Computed values

compound	symmetry	system	theory	remark	result	observed
triclinic Ti5Mo	P-1, no. 2	-	HSE06 hybrid DFT	doubtful: it includes the strain energy of another functional's geometry	formation energy -0.01 eV atom⁻¹	-
A15 V3Pd	Pm-3n, no. 223	calcium-for-vanadium substitution, 1 in every 24 substituted	BEEF-vdW	doubtful: it includes the strain energy of another functional's geometry	ΔE_sub 2.27 eV	-
monoclinic Ag2HgSiSeTe3	Cm, no. 8	(010)-oriented surface, 4.4 Å thick	HSE06 hybrid DFT	-	calculated min. direct gap 2.417 eV	-
tetragonal MgZrGa6	P4/mmm, no. 123	cadmium-for-gallium substitution (site 2 of 2), 1 in every 24 substituted	HSE06 hybrid DFT	-	average DOS within approximately ±0.4 eV of the Fermi level 0.313 states/eV per atom	-
tetragonal NbSiSb	P4/nmm, no. 129	(101)-oriented surface, 9.9 Å thick	HSE06 hybrid DFT	doubtful: it includes the strain energy of another functional's geometry	surface formation energy 1.84 J/m^2	-
tetragonal RhPd2Cu9	P4/mmm, no. 123	-	GGA-PBEsol	-	average DOS within approximately ±0.4 eV of the Fermi level 0.603 states/eV per atom	-
trigonal ordered Sn0.25Si0.25Ge0.5	P3m1, no. 156	bismuth-for-tin substitution (site 1 of 4), 1 in every 12 substituted	GGA-PBEsol	-	calculated energy of the lowest unoccupied state relative to the highest occupied state 0.000 eV	-
cubic Pd4Al	P213, no. 198	nickel-for-palladium substitution (site 1 of 2), x_Ni = 3.12%	HSE06 hybrid DFT	-	average DOS within approximately ±0.4 eV of the Fermi level 0.356 states/eV per atom	-
tetragonal BeH2	I-42d, no. 122	-	GGA-PBEsol	-	cell volume per atom 7.6 Å^3/atom	BeH2 (Ibam): volume 8.09 Å³/atom (diffraction)
tetragonal Zr4N3	I4/mmm, no. 139	(100)-oriented surface, 4.5 Å thick	r2SCAN meta-GGA	-	surface formation energy 1.58 J/m^2	-
monoclinic HgSnS	P21/m, no. 11	(010)-oriented surface, 6.0 Å thick	r2SCAN meta-GGA	-	calculated min. direct gap 1.216 eV	-
hexagonal AlB2P3	P63mc, no. 186	gallium-for-boron substitution (site 2 of 2), 1 in every 16 substituted	DD-r²SCANH	-	calculated maximum gap around the Fermi energy 1.044 eV; calculated energy of the lowest unoccupied state relative to the highest occupied state 1.044 eV	-
tetragonal Na2ZnSnTe4	I-4, no. 82	cadmium-for-zinc substitution, 1 in every 4 substituted	r2SCAN meta-GGA	-	unit-cell edge length a 7.233 angstrom; c-axis lattice parameter 11.15 angstrom; average of the 4 shortest interatomic distances from the doping site 2.828 angstrom; change in average atomic volume 1.506 %	-
cubic Mg2GeSe4	Fd-3m, no. 227	-	r2SCAN meta-GGA	-	formation energy -0.87 eV atom⁻¹	-
tetragonal Mn4AlGa3Ge4	I4mm, no. 107	-	GGA-PBEsol	-	average DOS within approximately ±0.4 eV of the Fermi level 0.563 states/eV per atom; spin polarisation in the vicinity of the Fermi level -42.29 %; Hill-averaged shear modulus G_H 63.41 GPa; aggregate Young's modulus Y (VRH) 164.7 GPa; maximum phonon frequency at Γ (simulation cell) 348.7 cm^-1; largest atomic spin magnetic moment 1.707 μ_B	-
TiNbCN	C2/m	(100) surface, 8.7 Å film	vdW-DF3-opt1	-	average DOS within approximately ±0.2 eV of the Fermi level 0.435 states/eV per atom	-
trigonal Y2CI2	P-3m1, no. 164	freestanding sheet, 3 layers thick	optB86b-vdW	-	ionization energy 5.20 eV	-
Mg2STe	P3m1	-	HSE06 hybrid DFT	-	calculated band gap E_g 2.37 eV	-
La2Ni2GeSi	P-6m2	(11-20) surface, 4.1 Å film	HSE06 hybrid DFT	doubtful: it includes the strain energy of another functional's geometry	surface formation energy 1.31 J/m^2	-
monoclinic Ga4Al4N7P	Pm, no. 6	lead-for-aluminum substitution (site 1 of 4), 1 in every 8 substituted	MACE-MPA-0 (machine-learned potential)	-	ΔE_sub 4.68 eV	-
rhombohedral AgBiTe2	R-3m, no. 166	antimony-for-tellurium substitution, 1 in every 14 substituted	HSE06 hybrid DFT	-	average DOS within approximately ±0.4 eV of the Fermi level 0.236 states/eV per atom	-
trigonal Pb6STe5	P-3m1, no. 164	(10-10)-oriented surface, 11.7 Å thick	HISS+SOC	-	electron affinity (EA) 4.39 eV	-
WCo3Ni4	I4/mmm	-	vdW-DF2	-	average DOS within approximately ±0.4 eV of the Fermi level 1.156 states/eV per atom; spin polarisation in the vicinity of the Fermi level -32.12 %; largest atomic spin magnetic moment 1.615 μ_B	-
LuFe4Ge2	P42/mnm	-	r2SCAN meta-GGA	-	magnetic moment per atom 1.27 μB per atom	-